Simulation summary

According to MACE-MPA-0 (machine-learned potential), CoFeCrSi (space group F-43m) (pressure: 20 GPa) has a volume of 10.2 Å³ per atom.

According to PBEsol, ZnPdP4 (space group Pc) has a volume of 16.8 Å³ per atom.

According to PBEsol, Cu4NH (space group P-43m) (+1.2% (001) biaxial strain) has a volume of 10.6 Å³ per atom.

According to PBE, LaGeAs (space group I-4m2) has a volume of 24.7 Å³ per atom.

At the PET-MAD-S 1.6 (machine-learned potential) level, ferroelectric lithium metaniobate (space group R3c) (-2.4% (11-20) biaxial strain) shows a volume of 10.2 Å³ per atom. Measurements on unstrained LiNbO3 (R3c) find a volume of 10.55 Å³/atom (diffraction).

At the PBEsol level, Al2NP (space group P3m1) shows a volume of 14.9 Å³ per atom.

According to rVV10, Sn4Ge4Se7Te (space group Pm) (+1% strain applied along the [100] axis) has a volume of 27.8 Å³ per atom.

According to PBE, NbTiSi2 (space group Cmmm) has a volume of 15.4 Å³ per atom.